First-principles data

MgBa2Te3 (Pnma), compare: mixture by RPBE -> volume in RPBE 39.93 Å³ per atom, formation energy in RPBE -1.489 eV per atom
Ac3SnI3 (I4132), compare: elements by RPBE -> volume in RPBE 46.25 Å³ per atom, formation energy in RPBE -1.144 eV per atom
Al2CS (I-42d), compare: mixture by RPBE -> volume in RPBE 15.80 Å³ per atom, formation energy in RPBE -0.515 eV per atom
ScBC (Cmcm), compare: mixture by RPBE -> volume in RPBE 11.04 Å³ per atom, formation energy in RPBE -0.478 eV per atom
AuRh2Y2 (Cmmm), compare: elements by RPBE -> volume in RPBE 21.87 Å³ per atom, formation energy in RPBE -0.760 eV per atom
La3Ge2Si2 (C2/m), compare: mixture by RPBE -> volume in RPBE 25.68 Å³ per atom, formation energy in RPBE -0.753 eV per atom
ThS (Fm-3m), compare: mixture by RPBE -> volume in RPBE 23.72 Å³ per atom, formation energy in RPBE -1.743 eV per atom; vs experiment: volume = 22.80 Å³/atom (diffraction), formation enthalpy = -94.5 kcal/mol (single crystal, 298 K)
osbornite (TiN), compare: elements by RPBE -> volume in RPBE 9.76 Å³ per atom, formation energy in RPBE -1.522 eV per atom; vs experiment: volume = 9.49 Å³/atom (diffraction), formation enthalpy = -336.6 kJ/mol (face-centred cubic, 298 K)
GaBeCuSe3 (Cm), compare: mixture by RPBE -> volume in RPBE 21.43 Å³ per atom, formation energy in RPBE -0.511 eV per atom